Simulation summary

GGA-PBEsol predicts that Gd2CuO4 (I4/mmm, tetragonal) (-1.5% axial strain in the [001] direction) has a largest spin moment on one atom of 6.896 μB.
In the lab, Sn (Fd-3m) shows a volume of 34.19 Å³/atom (diffraction). GFN1-xTB (tight binding) gives alpha-Sn (Fd-3m) a volume of 34.4 Å³ per atom.
optB88-vdW gives Sc6InN7 (R-3m, rhombohedral) (remark: doubtful: it includes the strain energy of another functional's geometry) a formation energy of -2.06 eV per atom.
MACE-MPA-0 (machine-learned potential) predicts that Nb2Mo3 (C2/m, monoclinic) (+1% axial strain in the [100] direction) has an energy relative to the unstrained cell of 0.772 meV/atom and a uniaxial stress, positive in tension of 1.469 GPa.
PET-OMAD-S (machine-learned potential) predicts that MgCd2Se3 (P21) (-1% uniaxial strain along [010]) has an energy relative to the unstrained cell of 0.318 meV/atom and a uniaxial stress, positive in tension of -0.363 GPa.
GGA-PBEsol predicts that Zn3S2Se (Imm2, orthorhombic) has a lowest optical phonon at the zone centre (negative if imaginary) of 76.79 cm⁻¹, a mean electronic relative permittivity of 6.490 and a long-wavelength refractive index (mean over directions) of 2.548.
r²SCAN predicts that HfTiC2 (P4/mmm, tetragonal) has a volume of 11.4 Å³ per atom.
PBE+U gives Li2BiCoO4 (Cm, monoclinic) a magnetic moment of 0.00 μB per atom.
DFT-LDA predicts that Na2MgHg (P63/mmc, hexagonal) has an elastic constant C33 of 33.49 GPa and an elastic constant C44 of 7.77 GPa.
Experiment gives unstrained BN (hexagonal, AA' stacking, P63/mmc) a highest zone-centre phonon of 1366 cm⁻¹ (Raman spectroscopy). DFT-LDA gives w-BN (P63mc, hexagonal) (+1% axial strain in the [1-100] direction) (remark: without LO-TO splitting) a highest zone-center phonon of 1128 cm⁻¹.
When Ba2BiTaO6 (R-3) is measured, the band gap is 3.2 eV (film, 40 nm, optical absorption). HSE06@PBE predicts that Ba2BiTaO6 (Fm-3m, cubic) has a calculated smallest direct gap of 3.746 eV.
MACE-MPA-0 (machine-learned potential) gives Li9Si4 (P63/mmc, hexagonal) a bulk modulus of 40 GPa.
GGA-PBE predicts that Ti5Mn2Os21 (P-3m1) has a volume of 14.3 Å³ per atom.
GGA-PBEsol gives RuCoNi3Al5 (Amm2, orthorhombic) (+3% axial strain in the [010] direction) a magnetic moment of 0.06 μB per atom.
GGA-PBEsol gives Ge3HfO8 (Immm, orthorhombic) (+1.5% axial strain in the [010] direction) a lattice constant a of 5.926 Å, a lattice constant b of 6.440 Å, a lattice constant c of 6.494 Å, a density of 7.027 g/cm³, a mean distance to the nearest neighbour of 1.911 Å and a shortest distance from O to its first shell of neighbours of 1.889 Å.
HSE03 predicts that Ta2Mo2O11 (R-3m, rhombohedral) (P = 2 GPa) has a calculated band gap of 3.79 eV.
Measurements on MgO (Fm-3m) find a volume of 9.34 Å³/atom (diffraction). r²SCAN gives MgO (Fm-3m, cubic) a volume of 9.2 Å³ per atom.
RPBE gives BeZnSeTe (P3m1, trigonal) (+1.5% biaxial strain parallel to (0001)) a hole mass (harmonic mean over directions) of 0.312 m_e.
GGA-PBEsol predicts that Pb2Bi2Se5 (P-3m1, trigonal) (biaxially strained by +2% in the (0001) plane, cell otherwise fixed) has a calculated smallest direct gap of 0.344 eV.
DFT-LDA gives Ba2ZrTiO6 (Fm-3m, cubic) (+0.5% biaxial strain parallel to (001)) a volume of 13.3 Å³ per atom.
Measurements on ZrTiO4 (alloy, Pbcn) find a band gap of 3.65 eV (diffuse reflectance at room temperature). HSE predicts that ZrTiO4 (Pmmm, orthorhombic) has a calculated smallest direct gap of 3.425 eV.
GGA-PBEsol predicts that cubic HfO2 (remark: doubtful) has an energy relative to the anatase structure of 30.27 meV/atom.
PBE+U predicts that Mg2MnP2O8 (P21/c) has a magnetic moment of 0.00 μB per atom.
HSEsol gives Zn3S2Te (P3m1, trigonal) (biaxially strained by +2% in the (0001) plane, cell otherwise fixed) a calculated band gap of 1.27 eV.